Calculated properties

| Formula | Symmetry | Method | Remark | Maximum zone-center phonon frequency (no LO-TO splitting) [cm-1] | lab value |
|---|---|---|---|---|---|
| cubic aluminum nitride (AlN) | F-43m | DFT-r2SCAN | without LO-TO splitting | 664 | AlN (F-43m): highest zone-centre phonon 646 cm⁻¹ (film, infrared spectroscopic ellipsometry) |
| α-tin | Fd-3m | r²SCAN+rVV10 | without LO-TO splitting | 192 | Sn (alpha (diamond cubic), Fd-3m): highest zone-centre phonon 196.7 cm⁻¹ (film, 300 K, Raman mapping) |
| K2CrO4 | Pnma | revPBE+D3 | without LO-TO splitting | 938 | - |
| chalcopyrite zinc germanium phosphide | I-42d | LAK | without LO-TO splitting | 391 | highest zone-centre phonon 399 cm⁻¹ (optical phonon spectroscopy) |